DFT results

Pb8Cd(BO3)6 (space group R-3)
functional: r2SCAN
highest polar longitudinal frequency: 1304 cm-1

ordered Cd<sub>0.5</sub>Zn<sub>0.5</sub>O (space group P3m1)
functional: r2SCAN
remark: signs depend on the cell's orientation
piezoelectric stress coefficient (e15): -0.67 C/m²
piezoelectric stress coefficient (e22): 0.31 C/m²
piezoelectric stress coefficient (e31): -0.51 C/m²
piezoelectric stress coefficient (e33): 1.02 C/m²

MnTiO<sub>3</sub> (space group Cmcm), at 300 K
functional: r2SCAN+U
cubic forces at classical thermal displacements percent of harmonic: 15
four phonon percent of heat carrying phonons scattering: 23
tunnelling percent of conductivity: 6

YCuOSe (space group P4/nmm)
functional: r2SCAN
vibrational free energy (50 K): 38 meV/atom
vibrational free energy (100 K): 34 meV/atom
vibrational free energy (200 K): 15 meV/atom
vibrational free energy (298 K): -14 meV/atom
vibrational free energy (600 K): -143 meV/atom
vibrational free energy (1000 K): -373 meV/atom

CuAu-I ordered In<sub>0.5</sub>Ga<sub>0.5</sub>As (space group P-4m2)
functional: r2SCAN
rms displacement along one axis (Ga, 0 K): 4.4 pm
rms displacement along one axis (Ga, 300 K): 9.8 pm
rms displacement along one axis (As, 0 K): 4.1 pm
rms displacement along one axis (As, 300 K): 9.2 pm
rms displacement along one axis (In, 0 K): 4.0 pm
rms displacement along one axis (In, 300 K): 10.2 pm

PrYbS<sub>3</sub> (space group Cmcm), at 300 K
functional: r2SCAN
remark: metallic, and in good metals electrons carry most of the heat; the lattice part leaves out scattering by electrons, so may be too high
lattice thermal conductivity within one 100 nm grain (a): 3.2 W/(m K)
lattice thermal conductivity within one 100 nm grain (b): 1.3 W/(m K)
lattice thermal conductivity within one 100 nm grain (c): 1.6 W/(m K)

skutterudite CoP<sub>3</sub>
functional: r2SCAN
remark: without LO-TO splitting
highest zone-center phonon frequency: 487 cm⁻¹

SrAl<sub>4</sub>O<sub>7</sub> (space group C2/c), mobile holes (h⁺)
functional: HSE06 + spin-orbit coupling
Seebeck coefficient at 600 K (doping 1e+18 per cm³): 716 μV/K
Seebeck coefficient at 600 K (doping 1e+19 per cm³): 517 μV/K
Seebeck coefficient at 600 K (doping 1e+20 per cm³): 317 μV/K
Seebeck coefficient at 600 K (doping 1e+21 per cm³): 106 μV/K

Dy2O3 (space group P-3m1)
functional: r2SCAN
highest polar longitudinal frequency: 631 cm-1

pseudowollastonite-type BaGeO<sub>3</sub> (space group C2/c)
functional: r2SCAN
computed band gap: 4.3 eV

Ti<sub>3</sub>Mo<sub>3</sub>Ge<sub>2</sub>Si (space group P-62m)
functional: r2SCAN
resistivity at 300 K: 110 μΩ cm

CaNbF<sub>7</sub> (space group P2<sub>1</sub>/m), at 300 K
functional: r2SCAN
frequency below which heat is carried in 100 nm grains (50%): 77 cm-1
frequency below which heat is carried in 100 nm grains (90%): 547 cm-1

SrYCuTe3 (space group Cmcm), electrons
functional: HSE06 + spin-orbit coupling
Seebeck coefficient at 900 K (doping 1e+18 per cm³): -547 μV/K
Seebeck coefficient at 900 K (doping 1e+19 per cm³): -367 μV/K
Seebeck coefficient at 900 K (doping 1e+20 per cm³): -181 μV/K

SrCa3Hf4O12 (space group Pm), electrons
functional: r2SCAN + spin-orbit coupling
Seebeck coefficient at 900 K (doping 1e+18 per cm³): -694 μV/K
Seebeck coefficient at 900 K (doping 1e+19 per cm³): -496 μV/K
Seebeck coefficient at 900 K (doping 1e+20 per cm³): -305 μV/K
Seebeck coefficient at 900 K (doping 1e+21 per cm³): -146 μV/K

K<sub>2</sub>Ti(IO<sub>3</sub>)<sub>6</sub> (space group R-3), at 300 K
functional: r2SCAN
frequency below which heat is carried (50%): 38 cm-1
frequency below which heat is carried (90%): 210 cm-1

SrAl<sub>2</sub>Si<sub>2</sub>O<sub>8</sub> (space group C2/c)
functional: r2SCAN
electronic permittivity: 2.51
ionic permittivity: 4.75
refractive index: 1.58
birefringence: 0.011
reflectance below the gap: 0.051
electronic polarisability: 14.0 Å³ per formula unit
lab value: refractive index = 1.5741 (at 589 nm, least principal value, immersion)

h-BN, at 300 K
functional: r2SCAN+rVV10
median speed (heat carriers along the best direction): 9.9 km/s
median lifetime (heat carriers along the best direction): 7.5 ps

Na2TiF6 (space group P321)
functional: r2SCAN
electron Frohlich coupling: 26.5
mean longitudinal polar phonon: 49 meV

SmCrS<sub>3</sub> (space group Pnma), at 600 K
functional: r2SCAN
median free path (heat carriers): 15 nm
median speed (heat carriers): 2.7 km/s
median lifetime (heat carriers): 4.6 ps

Ba<sub>2</sub>Ni<sub>3</sub>O<sub>8</sub> (space group C2/m)
functional: r2SCAN+U + spin-orbit coupling
remark: The undoped crystal's own electrons and holes change the coefficient by 10 μV/K or more up to 10¹⁸ per cm³ at 600 K and up to 10¹⁹ at 900 K, and the second set's often at heavier doping and lower temperature too. Those values hang on the gap, and on giving electrons and holes the same relaxation time. HSE06 gives these bands a gap of 2.23 eV
undoped conductivity over relaxation time (600 K): 0.0013 ×10¹⁸ per Ω m s
undoped conductivity over relaxation time (900 K): 0.040 ×10¹⁸ per Ω m s

MoSeS (space group P-3m1), holes
functional: r2SCAN + spin-orbit coupling
remark: The undoped crystal's own electrons and holes change the coefficient by 10 μV/K or more up to 10¹⁹ per cm³ at 900 K, and the second set's often at heavier doping and lower temperature too. Those values hang on the gap, and on giving electrons and holes the same relaxation time. r2SCAN usually makes a gap too narrow. HSE06 gives these bands a gap of 1.26 eV
highest power factor over relaxation time (300 K): 4.1 ×10¹⁰ W/(m K² s)
highest power factor over relaxation time (600 K): 9.1 ×10¹⁰ W/(m K² s)
highest power factor over relaxation time (900 K): 14 ×10¹⁰ W/(m K² s)

La<sub>2</sub>Ta<sub>2</sub>O<sub>7</sub>F<sub>2</sub> (space group C2/m), mobile holes (h⁺)
functional: r2SCAN + spin-orbit coupling
Seebeck coefficient at 600 K (doping 1e+18 per cm³): 738 μV/K
Seebeck coefficient at 600 K (doping 1e+19 per cm³): 539 μV/K
Seebeck coefficient at 600 K (doping 1e+20 per cm³): 340 μV/K
Seebeck coefficient at 600 K (doping 1e+21 per cm³): 140 μV/K

TlNdS<sub>2</sub> (space group R-3m), mobile holes (h⁺)
functional: HSE06
Seebeck coefficient at 600 K (doping 1e+18 per cm³): 448 μV/K
Seebeck coefficient at 600 K (doping 1e+19 per cm³): 255 μV/K
Seebeck coefficient at 600 K (doping 1e+20 per cm³): 98 μV/K

FeB4O7 (space group P21/m), at 600 K
functional: r2SCAN+U
lattice thermal conductivity: 6.0 W/(m K)
isotopically pure lattice thermal conductivity: 6.1 W/(m K)
lattice thermal conductivity in 100 nm grains: 5.3 W/(m K)
lattice thermal diffusivity: 1.4 mm²/s
isochoric heat capacity: 4.31 MJ/(m³ K)
heat capacity weighted anharmonic linewidth percent of frequency: 2.4